First-principles data

Ca2FeO3I (space group P4/nmm)
functional: r²SCAN+rVV10
largest local moment: 3.60 Bohr magnetons
saturation magnetization: 0.00 T
energy gain of the FM state over the most stable alternative spin configuration: -259 meV per magnetic atom

GdBiTaV5O18 (space group P1)
functional: r²SCAN
remark: the magnetic order is undecided
largest local moment: 6.84 Bohr magnetons
saturation magnetization: 0.20 T
energy gain of the FM state over the most stable alternative spin configuration: 0.0 meV per magnetic atom

Mg₇Ni₄V₄O₁₇ (space group P1̄, No. 2)
functional: HSE06
largest local moment: 1.67 Bohr magnetons
saturation magnetization: 0.00 T
energy gain of the FM state over the most stable alternative spin configuration: -27 meV per magnetic atom

GdAg₂₄AlRh₆F₄₈ (space group P1̄, No. 2)
functional: r²SCANh
remark: the magnetic order is undecided
largest local moment: 6.85 Bohr magnetons
saturation magnetization: 0.07 T

CoReN₂ (space group Pmm2, No. 25)
functional: r²SCAN
remark: the magnetic order is undecided
largest local moment: 1.94 Bohr magnetons
saturation magnetization: 0.54 T
absolute value of the spin polarization at EF: 100 %
energy gain of the FM state over the most stable alternative spin configuration: 1 meV per magnetic atom

quadruple perovskite NdCu₃Ru₄O₁₂
functional: r²SCAN
remark: 4f moments left out
largest local moment: 0.83 Bohr magnetons
saturation magnetization: 0.23 T
absolute value of the spin polarization at EF: 100 %

Ag₁₂Cd₆Sn₄TaMoTe₁₂Se₁₂ (space group C2, No. 5)
functional: r²SCAN+rVV10
remark: the magnetic order is undecided
largest local moment: 1.27 Bohr magnetons
saturation magnetization: 0.01 T
energy gain of the FM state over the most stable alternative spin configuration: -3 meV per magnetic atom

Na14Tl (space group P42/mnm)
functional: r²SCAN
remark: the magnetic order is undecided
largest local moment: 0.07 Bohr magnetons
saturation magnetization: 0.00 T
absolute value of the spin polarization at EF: 2 %

Y₃C₂ (space group P3̄m1, No. 164)
functional: r²SCAN+rVV10
remark: the magnetic order is undecided
largest local moment: 0.07 Bohr magnetons
saturation magnetization: 0.00 T
absolute value of the spin polarization at EF: 0.00 %

Co₂Ni₈Pt₅ (space group C2/m, No. 12)
functional: r²SCAN
largest local moment: 2.09 Bohr magnetons
saturation magnetization: 0.75 T
absolute value of the spin polarization at EF: 66 %
energy gain of the FM state over the most stable alternative spin configuration: 19 meV per magnetic atom

Zr₂Ni₅Rh (space group Amm2, No. 38)
functional: r²SCAN
remark: the magnetic order is undecided
largest local moment: 0.14 Bohr magnetons
saturation magnetization: 0.05 T
absolute value of the spin polarization at EF: 72 %
energy gain of the FM state over the most stable alternative spin configuration: 2 meV per magnetic atom

NaLa2OsO6 (space group P21/c)
functional: r²SCAN
largest local moment: 1.36 Bohr magnetons
saturation magnetization: 0.00 T
energy gain of the FM state over the most stable alternative spin configuration: -12 meV per magnetic atom

TaFeGe (space group Pnma, No. 62)
functional: r²SCAN
largest local moment: 2.51 Bohr magnetons
saturation magnetization: 0.00 T
absolute value of the spin polarization at EF: 0.00 %
energy gain of the FM state over the most stable alternative spin configuration: -43 meV per magnetic atom

gamma-CuTi-type TiAg
functional: r²SCAN
remark: the magnetic order is undecided
largest local moment: 0.31 Bohr magnetons
saturation magnetization: 0.00 T
absolute value of the spin polarization at EF: 0.00 %
energy gain of the FM state over the most stable alternative spin configuration: -1 meV per magnetic atom

MnCoPd₂ (space group Fm3̄m, No. 225)
functional: r²SCAN
largest local moment: 4.15 Bohr magnetons
saturation magnetization: 0.51 T
absolute value of the spin polarization at EF: 33 %
energy gain of the FM state over the most stable alternative spin configuration: -23 meV per magnetic atom

Cu₃O₄ (space group C2/m, No. 12)
functional: r²SCAN+U+rVV10
remark: the magnetic order is undecided
largest local moment: 0.38 Bohr magnetons
saturation magnetization: 0.16 T
absolute value of the spin polarization at EF: 100 %
energy gain of the FM state over the most stable alternative spin configuration: 0.2 meV per magnetic atom

L12 Ni₃Pd (space group Pm3̄m, No. 221)
functional: r²SCAN
largest local moment: 0.88 Bohr magnetons
saturation magnetization: 0.67 T
absolute value of the spin polarization at EF: 78 %
energy gain of the FM state over the most stable alternative spin configuration: 89 meV per magnetic atom
measured: Ni0.75Pd0.25 (alloy, Fm-3m): saturation moment per atom 0.59 μB

Li₂Ca₆YMg₂Co₄MnSi₈O₃₂ (space group P1, No. 1)
functional: r²SCAN
remark: the magnetic order is undecided
largest local moment: 3.59 Bohr magnetons
saturation magnetization: 0.14 T
energy gain of the FM state over the most stable alternative spin configuration: -7 meV per magnetic atom

NbAsS₂ (space group P3̄m1, No. 164)
functional: r²SCAN
largest local moment: 0.43 Bohr magnetons
saturation magnetization: 0.00 T
absolute value of the spin polarization at EF: 0.00 %
energy gain of the FM state over the most stable alternative spin configuration: -6 meV per magnetic atom

trirutile Cr₂MoO₆
functional: r²SCAN+U
largest local moment: 2.36 Bohr magnetons
saturation magnetization: 0.00 T
energy gain of the FM state over the most stable alternative spin configuration: -9 meV per magnetic atom

Ni6Cu12O (space group P21/m)
functional: r²SCAN
remark: the magnetic order is undecided
largest local moment: 0.83 Bohr magnetons
saturation magnetization: 0.22 T
absolute value of the spin polarization at EF: 40 %
energy gain of the FM state over the most stable alternative spin configuration: 0.0 meV per magnetic atom

RbHf₃N₄ (space group P6₃mc, No. 186)
functional: r²SCAN
remark: the magnetic order is undecided
largest local moment: 0.07 Bohr magnetons
saturation magnetization: 0.05 T
absolute value of the spin polarization at EF: 20 %

Li₂V₇Si₄S₁₆ (space group P1, No. 1)
functional: r²SCAN+rVV10
remark: the magnetic order is undecided
largest local moment: 2.36 Bohr magnetons
saturation magnetization: 0.07 T
energy gain of the FM state over the most stable alternative spin configuration: -35 meV per magnetic atom

Ag₃Nb₄O₁₂ (space group R3, No. 146)
functional: r²SCAN
largest local moment: 0.18 Bohr magnetons
saturation magnetization: 0.05 T
energy gain of the FM state over the most stable alternative spin configuration: 4 meV per magnetic atom